Calculated properties

CsW2P2 [I4/mmm, tetragonal] was studied in PBE, where its cell volume per atom equals 23.5 Å³ per atom.

Within r2SCAN, Si53Se [F-43m, cubic] is found to have a shear modulus G of 54 GPa and a Young's modulus (Y) of 135 GPa.

Within r2SCAN, Sr2Y2RhPd3 [Pmm2, orthorhombic] is found to have a ΔH_f of -0.72 eV/atom.

Within r2SCAN+rVV10, EuPb2As2 [P-3m1, trigonal] (remark: the magnetic order is undecided) is found to have a highest magnetic moment on any atom of 6.80 Bohr magnetons, a magnetisation μ_0M of 0.54 T, a modulus of the electron spin polarization P(E_F) of 56 % and an E(lowest non-FM order) − E(FM) of 1 meV per magnetic atom.

Within r2SCAN+rVV10, TlScF4 [C2/c] is found to have a theoretical direct band gap of 4.87 eV.

TmZnIn [P6_3mc, hexagonal] was studied in r2SCAN, where its mass per unit volume equals 8.90 g/cm³, its energy above the convex hull of competing phases equals -64 meV/atom and its electronic density of states at the Fermi level N(E_F) equals 0.14 per eV per atom.

The (201) surface of CaPtGe [Pnma] was studied in r2SCAN, where its electron work function equals 3.31 eV.

WMoB6 [R3m, rhombohedral] was studied in r2SCAN, where its cell volume per atom equals 9.1 Å³ per atom.

Ge, doped with 10^20.35 cm⁻³ Ga, grown at 550 °C was studied in HSE (25% exact exchange in Si, 33% in Ge) defect energies in mass action (remark: an upper limit), where its log10 of the compensating charge concentration in cm⁻³ equals 12.

Nd4Ti3O12 [R-3, rhombohedral] was studied in HSE06 (remark: 4f levels left out), where its theoretical band gap equals 4.57 eV.

Within r2SCAN, potassium vanadium trioxide [Pbcm, orthorhombic] is found to have a cell volume per atom of 15.7 Å³ per atom. In the lab, it shows a volume of 15.87 Å³/atom (diffraction).

zinc-blende scandium(III) nitride was studied in r2SCAN, where its ΔH_f equals -1.83 eV/atom. Experimentally, ScN (Fm-3m) has a formation enthalpy of -75 kcal/mol (298 K).

Within r2SCAN, CsCl-type ScAu is found to have a mass per unit volume of 10.37 g/cm³, an energy above the convex hull of competing phases of -51 meV/atom, a cohesive energy of the solid of 4.58 eV/atom and an electronic density of states at the Fermi level N(E_F) of 0.59 per eV per atom.

CuGaSe2 doped to 10^20.7 cm⁻³ with zinc and grown in a hydrogen ambient (10^0 bar, 650 °C, anion share 1, copper share 0.75) was studied in VASP (PBEsol), where its acceptor energy level equals 0.0408 eV and its chemical-potential supersaturation equals -0.206 eV.

the Zr9Ni11 (101) surface [I4/m, tetragonal] (nonmagnetic calculation) was studied in r2SCAN, where its surface formation energy equals 1.76 J/m2.

Within r2SCAN+rVV10, BiScGeTe4 [R3m, rhombohedral] is found to have a theoretical direct band gap of 0.93 eV.

the LaRuGa (001) surface [P4/nmm, tetragonal] was studied in RPBE (remark: on (001), nearest to Ga), where its RPBE energy of N2 fragments coadsorbed on neighboring sites equals 0.63 eV.

Within a learned potential, on a structure that the potential relaxed and DFT didn't, GaRhCl6 [Fdd2, orthorhombic] is found to have a MLIP-relaxed volume (no DFT relaxation) of 21.85 Å³ per atom, a MLIP formation energy (MLIP-relaxed structure, no DFT relaxation) of -1.088 eV/atom and a machine-learned force field energy above the hull of competing phases (MLFF-optimised geometry, not optimised by DFT) of -3 meV/atom.

Ge4TeS3 [R3, rhombohedral] was studied in r2SCAN, where its cell volume per atom equals 25.0 Å³ per atom.

Within r2SCAN, ReO(PO4) [P4/n, tetragonal] is found to have a mass per unit volume of 6.00 g/cm³, an energy above the convex hull of competing phases of 148 meV/atom and a cohesive energy of the solid of 5.45 eV/atom.

zeolitic SiO2 (IZA code LAU) under 4 bar at 385 K (20% Xe/Kr feed, P_des = 0.02 bar) was studied in VASP (rev-vdW-DF2), where its delta loading equals 0.914 mmol/g and its fraction released equals 87.5 %.

Within VASP (PBEsol), MoTe2:Zr ([Zr] = 10^19.8 cm⁻³, growth temperature 800 °C, anion share 0.35) is found to have a log10 of the p-type carrier density in 1/cm³ of 19.65, an acceptor energy level of 0.103 eV, a log₁₀ of the solute saturation concentration in cm⁻³ of 19.18 and a chemical-potential supersaturation of 0.186 eV.

Within r2SCAN+rVV10, KAcRh4As4 [P4/mmm, tetragonal] is found to have a theoretical band gap of 0.00 eV.

Nb3Se2S4 [P-6m2] was studied in PBE, where its mass per unit volume equals 4.53 g/cm³, its energy above the convex hull of competing phases equals 21 meV/atom, its cohesive energy of the solid equals 5.26 eV/atom and its electronic density of states at the Fermi level N(E_F) equals 0.97 per eV per atom.